First-principles data

Crystal & Symmetry & Case & Theory & Polycrystalline longitudinal sound velocity [km/s] & v$_{t}$ (polycrystal) [km/s] & Elastic Debye temperature θ$_{D}$ [K] & measured \\
\hline
rock-salt CdTe & Fm-3m & - & LDA & 3.694 & 1.921 & 215.2 & CdTe (F-43m): longitudinal speed of sound = 3.08 km/s, Debye temperature = 162 K; CdTe (zincblende, F-43m): transverse speed of sound = 1.7 km/s (300 K) \\
bct tin & I4/mmm & started as I4/mmm & LDA & 3.079 & 1.259 & 143.8 & Sn (I41/amd): longitudinal speed of sound = 3.32 km/s (293 K, isotropic solid), transverse speed of sound = 1.67 km/s (polycrystal, 295 K); Sn (phase not stated): Debye temperature = 195 K (calorimetric, low temperature) \\
C15 V$_{2}$Zr & Fd$\bar{3}$m & - & SevenNet-0 (machine-learned potential) & 4.683 & 0.599 & 79.98 & Debye temperature = 219 K (Laves phase, calorimetric) \\
rock salt barium selenide & - & - & PET-OMAD-S (machine-learned potential) & 3.617 & 2.012 & 203.3 & - \\
B1 lead(II) selenide & - & - & SevenNet-0 (machine-learned potential) & 2.896 & 1.537 & 164.3 & longitudinal speed of sound = 3200 m/s (300 K, ultrasonic pulse-echo), transverse speed of sound = 1760 m/s, or 1.76 km/s (NaCl type), Debye temperature = 141 K (rock-salt) \\
Ti$_{3}$TaC$_{4}$ & Pm$\bar{3}$m & - & SevenNet-0 (machine-learned potential) & 7.904 & 4.393 & 665.8 & - \\
Cr3Si-type Nb$_{3}$Si & - & - & r2SCAN & 6.186 & 3.211 & 419.8 & Debye temperature = 310 K (A15) \\
Cu3Au-type AuAg$_{3}$ & - & - & PET-OMAD-S (machine-learned potential) & 3.705 & 1.790 & 234.6 & - \\